Calculated properties

When Al3B3N5P (P3m1, #156) is calculated with HSE06, the calculated band gap E_g is 0.64 eV.
We ran PBE on CuCoOSe (R3m, #160) (cell parameters taken from PdCoOSe) and found that its calculated band gap E_g is 0.23 eV.
In experiments on YNbO4 (C2/c), the optical gap is 4.4 eV (at an unstated temperature, from Tauc plots of transmittance, on a single crystal). We ran HSE06@PBE on yttrium orthoniobate (Cmmm, #65) (1.5 GPa) and found that its calculated band gap E_g is 4.32 eV.
When Pb2TiSnO6 (P4/mmm, #123) (P4/mmm atomic arrangement with 33% mixed pairs) is calculated with HSE06, the calculated band gap E_g is 3.06 eV.